{"compound": "NaBiHf2O6", "space_group": "P4/mmm", "method": "SevenNet-0+D3(BJ) (machine-learned potential)", "compression modulus [GPa]": 169}
{"compound": "GeSi2O6", "space_group": "C222", "system": "(001) biaxial strain, ε = -1.5%", "method": "HSE06@PBE", "calculated bandgap energy [eV]": 6.6}
{"compound": "4H-metallic silver", "method": "MACE-MPA-0 (machine-learned potential)", "atomic volume [Å3/atom]": 18, "experiment": "volume = 18.04 Å³/atom (diffraction)"}
{"compound": "Bi2AuCuS4", "space_group": "Pm", "system": "(001) biaxial strain, ε = -0.75%", "method": "DFT-PBEsol", "atomic volume [Å3/atom]": 22}
{"compound": "LiCaGa", "space_group": "P-6m2", "method": "DFT-PBEsol", "atomic volume [Å3/atom]": 22}
{"compound": "PtCd2Zn", "space_group": "P4/mmm", "method": "DFT (LDA)", "formation enthalpy [eV per atom]": -0.1}
{"compound": "MoSeTe", "space_group": "R3m", "method": "optB86b-vdW", "formation enthalpy [eV per atom]": -0.4}
{"compound": "cubic titanium(IV) oxide", "space_group": "Fm-3m", "system": "pressure: 7.5 GPa", "method": "DFT-PBEsol", "density ρ [g/cc]": 4.979, "average distance from each atom to its closest neighbor [Å]": 2.053, "smallest separation between any titanium atom and another atom [Å]": 2.053, "experiment": "TiO2 (rutile, P42/mnm) at ambient pressure: density = 4.23 g/cm³ (natural mineral)"}
{"compound": "NaTaN2", "space_group": "R-3m", "system": "(0001) biaxial strain, ε = +4.5%", "method": "DFT (LDA)", "strain energy Es [meV atom⁻¹]": 68.13, "mean in-plane stress (negative in compression) [GPa]": 19.59}
{"compound": "Mo2S3Se", "space_group": "P3m1", "system": "[11-20] axis strained uniaxially by +0.5%", "method": "PBE+D3(BJ)", "low-frequency dielectric constant": 14}
{"compound": "high-temperature hexagonal caesium copper trichloride", "method": "DFT-PBE", "magnetic moment per atom [μB per atom]": 0.2}
{"compound": "Ni6As2P", "space_group": "P-6", "system": "(0001) biaxial strain, ε = +2.25%", "method": "DFT-PBEsol", "strain energy Es [meV atom⁻¹]": 7.004, "mean in-plane stress (negative in compression) [GPa]": 3.793}
{"compound": "1T-stannic selenide", "system": "(0001) biaxial strain, ε = -0.5%", "method": "MACE-MPA-0+D3(BJ) (machine-learned potential)", "atomic volume [Å3/atom]": 26, "experiment": "unstrained SnSe2 (P-3m1): volume = 25.74 Å³/atom (diffraction)"}
{"compound": "PbIn2ZrO6", "space_group": "R32", "system": "at 3 GPa", "method": "PET-OMat-S (machine-learned potential)", "atomic volume [Å3/atom]": 14}
{"compound": "niobium(III) nitride", "space_group": "P6_3mc", "method": "DFT-PBEsol", "density of states within about 0.2 eV of the Fermi energy [states/eV per atom]": 0.297, "average Fermi velocity [10⁵ m/s]": 3.532}
{"compound": "B2 RhAl", "space_group": "Pm-3m", "method": "DFT (LDA)", "density of states within about 0.2 eV of the Fermi energy [states/eV per atom]": 0.265, "average Fermi velocity [10⁵ m/s]": 5.742, "Voigt–Reuss–Hill shear modulus [GPa]": 99.44, "polycrystalline Young's modulus (Hill) [GPa]": 259.6, "elastic stiffness coefficient c11 [GPa]": 323.4, "elastic stiffness coefficient c12 [GPa]": 171.7}